Within vdW-DF-C09, rhombohedral ordered Mg0.5Hg0.5Se (space group No. 160) ((0001) plane strained biaxially by -0.8%) is found to have a volume of 27.7 Å³ per atom.
monoclinic ReMoTe4 (space group No. 8) (-1.5% strain applied along the [010] axis) was studied in PBE+D3(BJ), where its longest distance from Re to its first shell of neighbours equals 3.338 Å and its mean transverse strain equals 0.573 %.
Experiment gives unstrained BN (h-BN, P63/mmc) a band gap of 5.9 eV (approximate). Within HSE06@PBE, h-BN (space group P63/mmc) (+1.6% uniaxial strain along [11-20]) is found to have a calculated band gap of 4.74 eV.
Within PBE+D3(BJ), trigonal ordered MoS1.5Te0.5 (space group No. 164) (P3m1-ordered, unlike-pair fraction 5%) is found to have a formation energy of -0.77 eV per atom.
Within PBEsol, rhombohedral ordered Sn0.25Ge0.625Si0.125 (space group No. 160) ((0001) plane strained biaxially by -3%) is found to have a density of states within about 0.2 eV of the Fermi level of 0.223 states/eV per atom.
Within LDA, Co3Ni3GeSi2 (space group Pm) (on the lattice of Pd3Ni3GeSi2) is found to have a net magnetic moment of 0.26 μB per atom.
orthorhombic GaInPSb (space group No. 25) ((001) plane strained biaxially by -1%) was studied in CHGNet 0.3.0 (machine-learned potential) (remark: doubtful: it relaxed to a cell whose proportions differ from the given one's by over 8%), where its volume equals 27.2 Å³ per atom.
As measured, AgZn (Pm-3m) has a volume of 15.72 Å³/atom (diffraction). Within MACE-MPA-0 (machine-learned potential), AgZn (space group P-6m2) is found to have a volume of 16.5 Å³ per atom.
In the lab, Co2MnGe (Fm-3m) shows an ordered moment of 3.25 μB (for Mn, XMCD). Within PBE, Heusler Co2MnGe is found to have a density of states within about 0.2 eV of the Fermi level of 0.333 states/eV per atom, a mean Fermi velocity of 4.951 10⁵ m/s, a spin polarisation near the Fermi level of 96.87 % and a largest spin moment on one atom of 2.965 μB.
Within PBE, triclinic Al3Ga3AsP5 (space group No. 1) (at 0.5 gigapascals) is found to have a volume of 21.2 Å³ per atom.
When ZnO (F-43m) is measured, the band gap is 3.27 eV (zinc blende). Within PBE+U, ZnO (space group F-43m) is found to have a calculated smallest direct gap of 1.244 eV.
Within SevenNet-0 (machine-learned potential), monoclinic Ni3Pd3Rb4S8 (space group No. 5) is found to have a lowest optical phonon at the zone centre (negative if imaginary) of 13.63 cm⁻¹.